At the r2SCAN+U+rVV10 level, NiNb2O6 (space group C2/c) shows a bulk modulus of 46 GPa. At the DFT-r2SCAN level, the La-Mg-Pd compound LaMg₅Pd₂ (space group Immm) shows a volume of 22.1 Å³/atom. According to DFT-r2SCAN, orthorhombic Sb2Se3 (space group Pnma) has a bulk modulus of 19 GPa. Measurements on it find a bulk modulus of 30 GPa (powder, pressure-volume equation of state). According to DFT-r2SCAN, cadmium zinc sulfide (CdZn₄S₅) (space group Cmc2₁) has an electronic permittivity by r2SCAN of 5.40. Experiment gives Cd0.2Zn0.8S (alloy) an electronic permittivity of 5.1 (infrared reflection). According to DFT-PBEsol, the (110) surface of lanthanum rhodium germanide (LaRhGe₃) (space group I4mm) has a work function of 3.99 eV. At the DFT (LDA) level, CaNi3ZnAl (space group P-6m2) shows a density of 6.11 g/cm³, an energy above competing phases of 37 meV/atom and a states at Fermi level of 0.47 per eV per atom. At the DFT-r2SCAN level, delafossite CuRhO₂ shows a calculated least direct gap of 1.47 eV. According to r2SCAN+rVV10, Rb2TcI4Br2 (space group I4/mmm) has an energy of formation of -1.05 eV/atom. At the DFT-r2SCAN level, the Ta-Mn-Ir compound TaMnIr₂ (space group I4/mmm) shows a largest atomic moment of 3.88 μB, a magnetisation of 0.00 T, a size of the spin polarisation at Fermi level of 0.00 % and a lead of parallel spins over the best other order of -85 meV per magnetic atom. According to r2SCAN+rVV10, Na3CuSe2 (space group R-3c) has a shear modulus of 13 GPa and a Young's modulus of 34 GPa. According to DFT-r2SCAN, Ti₆Si₂B (space group P6̄2m) has a bulk modulus of 158 GPa. According to DFT-r2SCAN, the (202̄3) surface of zirconium titanium nitride (Zr₂TiN) (space group P6₃/mmc) has a surface energy of 1.99 J/m2. According to r2SCAN+rVV10, against HSE06's band edges, a zirconium dopant on a vanadium site (Zr(V)) in vanadium oxide (V₂O₅) (space group Pnma) has a defect's donor level, below the conduction-band bottom of 1.70 eV, a defect's acceptor level, above the valence-band top of 1.86 eV and a defect's deepest level, from the nearer band edge of 1.70 eV. According to DFT-r2SCAN, a neutral nitrogen monovacancy (VN) in titanium tin nitride (Ti₅Sn₂N₃) (space group R3̄m) has a change of the net moment by a vacancy of 0.00 μB. According to r2SCANh, thallium gold selenide (Tl₄Au₆Se₅) (space group P31m) has a calculated least direct gap of 1.84 eV, a calculated band gap with spin-orbit coupling of 1.58 eV, a density of 9.01 g/cm³ and an energy above competing phases of 49 meV/atom. At the the study of doping limits (r2SCAN, against HSE06's band edges) level, bismuth indium telluride (BiInTe) (space group Pnma) shows a n-type doping limit below the conduction-band bottom of -0.12 eV, a p-type doping limit above the valence-band top of -0.13 eV and a higher doping limit of -0.12 eV.